compound & space group & system & method & remark & result & lab value \\
\hline
Cd₂MnI₅Cl & Cm & -3% uniaxial strain along [100] & rVV10 & - & largest spin moment on one atom 4.374 μB; energy relative to the unstrained cell 3.382 meV/atom; uniaxial stress, positive in tension -1.055 GPa & - \\
Mg₂Mn₅Se₂Te₅ & R3m & - & HSE & not the ground state & largest spin moment on one atom 4.686 μB & - \\
Ti-Ni-Ir-Sn compound TiNiIrSn & I-4m2 & - & HISS & - & largest spin moment on one atom 0.846 μB & - \\
HfVTi₂S₈ (hafnium vanadium titanium sulfide) & P3m1 & - & r²SCAN+rVV10 & - & largest spin moment on one atom 1.221 μB & - \\
MnZnCl₂ (manganese zinc chloride) & C2/m & on the lattice of MnHgCl2 & PBEsol+SOC & - & largest spin moment on one atom 4.352 μB; largest orbital moment on one atom, in size 0.005 μB & - \\
Na₃MnH₆ (sodium manganese hydride) & R-3 & - & PBEsol+SOC & - & largest spin moment on one atom 2.091 μB; largest orbital moment on one atom, in size 0.030 μB & - \\
CsRbNiO₂ (cesium rubidium nickel oxide) & Cmcm & - & PBEsol+SOC & - & largest spin moment on one atom 1.195 μB; largest orbital moment on one atom, in size 0.013 μB & - \\
TiReSeTe3 & P3m1 & - & r²SCAN & doubtful & largest spin moment on one atom 0.443 μB & - \\
MoVTe4 & P-6m2 & - & r²SCAN+rVV10 & - & largest spin moment on one atom 1.252 μB & - \\
SrMoF₆ (strontium molybdenum fluoride) & C2/m & +1.5% biaxial strain in the (100) plane & HSE & - & largest spin moment on one atom 1.254 μB & - \\
MoTlOCl4 & C2 & +0.75% biaxial strain in the (100) plane & r²SCAN & - & largest spin moment on one atom 0.467 μB & - \\
AuCrS2 & R-3m & - & GGA-PBEsol & - & largest spin moment on one atom 2.671 μB & - \\
NiRhF₆ (nickel rhodium fluoride) & R-3 & +2.4% biaxial strain in the (0001) plane & sX-LDA & - & largest spin moment on one atom 1.849 μB & - \\
magnetite (ferrosoferric oxide) & Fd-3m & at 5 GPa & AM05 & doubtful: the run may have ended in a false, metastable or unconverged electronic or spin state & largest spin moment on one atom 3.645 μB & Fe3O4 (Fd-3m) at ambient pressure: ordered moment = 3.82 μB (single crystal, for Fe, 298 K, A (tetrahedral) site, 1.2% Ti, room temperature uncertain) \\
Ni2GeO4 & Fd-3m & +2% biaxial strain in the (001) plane & GGA-PBEsol & - & largest spin moment on one atom 1.562 μB; energy relative to the unstrained cell 6.888 meV/atom; mean in-plane stress, positive in tension 5.452 GPa & unstrained Ni2GeO4 (cubic, Fd-3m): ordered moment = 2.2 μB (for Ni, 4.2 K) \\
KGdTe2 & R-3m & +1.6% uniaxial strain along [0001], other dimensions held & r²SCAN0 & - & largest spin moment on one atom 6.855 μB & - \\
CuF3 & C2/m & -2.4% biaxial strain in the (001) plane & r²SCAN+D3(BJ) & - & largest spin moment on one atom 1.206 μB; energy relative to the unstrained cell 6.895 meV/atom; mean in-plane stress, positive in tension -3.926 GPa & - \\
Ge₂NiCl₆ & P-3 & - & HSEsol & - & largest spin moment on one atom 1.692 μB & - \\
vanadium(IV) telluride (VTe₂) & P-6m2 & +2% biaxial strain in the (0001) plane & r²SCAN-L & - & largest spin moment on one atom 1.178 μB & - \\
nickel(II) tungstate (NiWO₄) & P2/c & - & r²SCAN & not the ground state & largest spin moment on one atom 1.677 μB & ordered moment = 2.25 μB (single crystal, for Ni, single-crystal neutron diffraction) \\
VMoF₆ (vanadium molybdenum fluoride) & R-3 & +2.25% uniaxial strain along [11-20], other dimensions held & GGA-PBEsol & - & largest spin moment on one atom 1.852 μB; energy relative to the unstrained cell 1.139 meV/atom; uniaxial stress, positive in tension 1.173 GPa & - \\
MnPt₃O₆ (manganese platinum oxide) & Cmmm & - & HSE & not the ground state & largest spin moment on one atom 4.487 μB & - \\
MnInGaTe₄ (manganese indium gallium telluride) & I-4 & on the lattice of MgInGaTe4 & LDA & - & largest spin moment on one atom 3.992 μB & - \\
iron orthotantalate (FeTaO₄) & I-4m2 & -1.2% biaxial strain in the (001) plane & GGA-PBEsol & doubtful: the result may have an error that comes from the set-up or the analysis & largest spin moment on one atom 3.593 μB & unstrained FeTaO4 (P42/mnm): ordered moment = 2.96 μB (for Fe, 77 K) \\
Ba₂CrNbS₄O₂ & I4/mmm & - & r²SCAN+SOC & not the ground state & largest spin moment on one atom 2.866 μB; largest orbital moment on one atom, in size 0.021 μB & - \\
Li₃RhO₄ (lithium rhodium oxide) & Cmmm & - & HSE & - & largest spin moment on one atom 0.986 μB & - \\
Li₂CrInO₄ (lithium chromium indium oxide) & C2/m & - & TM & - & largest spin moment on one atom 2.745 μB & - \\
MnIn2S2Se2 & P1 & on the lattice of MnGa2S2Se2 & GGA-PBEsol & - & largest spin moment on one atom 3.970 μB & - \\
LiLa2FeO6 & R-3 & - & optPBE-vdW & not the ground state & largest spin moment on one atom 2.315 μB & - \\
Ag₂FeSnS₄ (silver iron tin sulfide) & Fmm2 & - & PBEsol+SOC & - & largest spin moment on one atom 3.029 μB; largest orbital moment on one atom, in size 0.029 μB & - \\
vanadium(IV) oxide(R) & - & +1% uniaxial strain along [110] & HSE & - & largest spin moment on one atom 0.890 μB; energy relative to the unstrained cell 1.448 meV/atom; uniaxial stress, positive in tension 4.716 GPa & - \\
Hf3V2CN4 & P3m1 & on the lattice of Nb3V2CN4 & HLE17 & doubtful & largest spin moment on one atom 0.940 μB & - \\